Computed values

Within PBE, KZnP [P63/mmc] (+2% biaxial strain in the (0001) plane) is found to have a strain normal to the (0001) plane of -0.735 %.
Within GW (G0W0@PBE), HfSnS4 [P-3m1, trigonal] (-0.8% biaxial strain parallel to (0001)) is found to have a computed smallest direct gap of 2.473 eV.
Within LDA, NbWS2Se2 [P3m1, trigonal] (-1.6% biaxial strain parallel to (0001)) is found to have a density of states within about 0.2 eV of the Fermi level of 0.463 states/eV per atom.
Within PBEsol, Hf2Nb2VC5 [R3m, rhombohedral] (external pressure of 4.5 GPa) is found to have a computed band gap of 0.00 eV.
Au2Si [Fd-3m, cubic] was studied in PBE, where its volume equals 19.5 Å³/atom.
Mo4S3Se2Te3 [Pm, monoclinic] was studied in GLLB-SC, where its mean electron mass equals 0.55 m_e.
HfTiSiGe [Pm, monoclinic] was studied in MACE-MPA-0 (machine-learned potential), where its energy of formation equals -0.67 eV/atom.
Within revPBE, Hf2MoN3 [Immm, orthorhombic] (external pressure of 12 GPa) is found to have a computed band gap of 0.00 eV.
WMoS3Se [P3m1, trigonal] was studied in HSE06@PBE, where its computed band gap equals 1.05 eV.
K4BeP2 [R-3m, rhombohedral] was studied in HSE06@PBE, where its computed band gap equals 1.90 eV.
Within PBEsol, InAl3P2As2 [Fmm2, orthorhombic] is found to have a density of 3.715 g/cm³, a mean distance to the nearest neighbour of 2.421 Å, a lattice constant a of 8.009 Å, a lattice constant b of 8.031 Å and a lattice constant c of 22.66 Å.
Within SevenNet-0 (machine-learned potential), FePt3 [P4/mmm, tetragonal] (uniaxial strain ∥ [001]: +0.8%) is found to have a volume of 14.6 Å³/atom. Experimentally, unstrained FePt3 (Pm-3m) has a volume of 14.42 Å³/atom (diffraction).
Within LDA+SOC, CdI2-type titanium(IV) telluride is found to have a density of states within about 0.2 eV of the Fermi level of 0.513 states/eV per atom and a mean Fermi velocity of 4.205 10⁵ m/s.
RbCuVN2 [P-4m2, tetragonal] was studied in vdW-DF-cx, where its volume equals 15.9 Å³/atom.
Within PBE, CaLiAs [P-62m, hexagonal] is found to have an energy of formation of -1.06 eV/atom.
Ba2ZrTiO6 [P4/mmm] was studied in SevenNet-0 (machine-learned potential), where its energy of formation equals -3.18 eV/atom.